First-principles data

r2SCAN+rVV10 run on PbSrI4 (space group Pmc21) finished: formation energy per atom = -1.32 eV atom⁻¹
r²SCAN run on Pt5Nb11 (space group I-42m) finished: mean atomic volume = 17.1 Å3/atom
HSE06+D3 run on In2O (space group P-3m1) finished: magnetization M = 0.00 μB/atom
r2SCAN with independent particles and HSE06's gap, at 589 nm run on Ti2ZnCaO6 (space group P42/nmc) finished: optical birefringence at λ = 589 nm (provided ħω is below the direct bandgap) = 0.019, refractive index n at 589 nm (below the direct band gap) = 2.39
r2SCAN+rVV10 run on InNa7S3 (space group P-3m1) finished: lowest plasma energy E_p over electric-field directions = 0.00 eV, solar absorptance of a flat surface = 73 %, −Re(ε)/Im(ε) at a wavelength of 633 nm = 0.00, reflectivity R(λ = 633 nm) = 34 %, visible light transmittance of a film 10 nm thick = 76 %, polarization contrast in reflectance at 633 nm = 14 points
r2SCAN+rVV10 run on V2ZnBaO7 (space group P21/c) finished: mean atomic volume = 13.8 Å3/atom
r²SCAN run on Ga5Pr3O12 (space group Pm) (remark: 4f moments left out) finished: magnetization M = 0.00 μB/atom
r²SCAN run on AlLiF4 (space group C2/c) finished: calculated E_g (direct) = 8.53 eV
r²SCAN run on CuY2 (space group Pnma) finished: formation energy per atom = -0.16 eV atom⁻¹
r2SCAN+rVV10 run on SrLiAs (space group Pnma) finished: minimum optical phonon frequency at q = 0 = 76 cm⁻¹, top of the phonon spectrum at Γ with the LO–TO correction applied = 372 cm⁻¹
r2SCAN, of the electrons alone run on BiKS2 (space group R-3m) finished: n_max − n_min = 0.754, index of refraction = 2.633
r²SCAN run on AcLaCs2O4 (space group P-3m1) finished: magnetization M = 0.00 μB/atom
r2SCAN+rVV10 run on Bi4Pd2Cs (space group P4/mmm) finished: crystallographic density D_x = 8.78 g/cm^3, energy above the convex hull of competing phases = 107 meV per atom, cohesive energy (E_coh) = 3.07 eV atom⁻¹, electronic density of states at the Fermi level N(E_F) = 0.67 per eV per atom
DD-RSH-CAM with spin-orbit coupling run on CsH (space group Cmcm) finished: calculated DD-RSH-CAM minimum direct gap minus fundamental gap = 0.10 eV
r²SCAN run on PtLi2 (space group P-3m1) finished: mean atomic volume = 13.3 Å3/atom [experiment: PtLi2 (P6/mmm): volume = 13.52 Å³/atom (diffraction)]
r²SCAN run on MgTb2SrO5 (space group Immm) finished: crystallographic density D_x = 7.02 g/cm^3, energy above the convex hull of competing phases = 58 meV per atom
r²SCAN run on umangite (Cu3Se2) finished: solar absorptance of a flat surface = 66 %, ratio of the second-largest to the largest principal plasma energy = 1
PBE+D3 run on BiCa2O2Br3 (space group Cmcm) finished: calculated E_g (direct) = 2.30 eV
PET-OMat, Reuss's bound at 300 K, on a structure that the potential relaxed and DFT didn't run on Sm2ThAlC (space group P4/mmm) finished: Reuss-averaged bulk modulus B_R at 300 K (ML potential) = 73.3 GPa
r²SCAN run on Si3P2 (space group Imma) finished: hole effective mass in the heaviest direction = 6.21 m0, splitting between the top two valence bands at the VBM = 0.69 eV, minimum energy separation to the next conduction band for states near the CBM = 0.51 eV, smallest energy separation to the next band among states near the valence band maximum = 0.53 eV, splitting between the spin-up and spin-down conduction band minima = 0.00 eV, magnitude of the exchange splitting of the valence band edge = 0.00 eV
r2SCAN+rVV10 run on Ru2LaGe2 (space group I4/mmm) finished: mean atomic volume = 18.6 Å3/atom
GW (G0W0@r2SCAN) run on BaCaTe2S6 (space group R3), start: r²SCAN finished: calculated energy gap = 2.38 eV
r2SCAN+D4 run on ZrPO3N (space group Ima2) finished: crystallographic density D_x = 4.72 g/cm^3, energy above the convex hull of competing phases = -22 meV per atom
r²SCAN run on Ir2CsAs2 (space group I4/mmm) finished: r2SCAN resistivity of a square wire of width 8 nm at 300 K = 43.0 micro-ohm cm
r²SCAN run on L12 Pd3Y (space group Pm-3m) finished: ratio of the second-largest to the largest principal plasma energy = 1
r²SCAN run on TmB2C2 (space group P4/mbm) finished: crystallographic density D_x = 7.28 g/cm^3, energy above the convex hull of competing phases = -9 meV per atom, electronic density of states at the Fermi level N(E_F) = 0.17 per eV per atom
r²SCAN run on ZnPtSc (space group Pnma) finished: formation energy per atom = -0.99 eV atom⁻¹
r²SCAN run on Lu3Ni2Ir4B3 (space group C2) finished: magnetization M = 0.00 μB/atom
r²SCAN run on Pt2BaRa3 (space group P-4m2) finished: formation energy per atom = -0.59 eV atom⁻¹
PBEsol run on CsCl-type CuSc, wavelength: 555, thickness: 10 finished: lowest plasma energy E_p over electric-field directions = 5.25 eV, ratio of the second-largest to the largest principal plasma energy = 1, reflectivity R(λ = 555 nm) = 39 %, −Re(ε)/Im(ε) at a wavelength of 555 nm = 0.12, CIE 1976 lightness (L*) = 69, CIELAB a* = 7
r2SCAN+rVV10, averaged at 300 K run on SnInPS (space group P3m1) finished: mean hole effective mass m_h* = 0.37 m0
BEEF-vdW run on WNbCsO6 (space group P41) finished: formation energy per atom = -2.46 eV atom⁻¹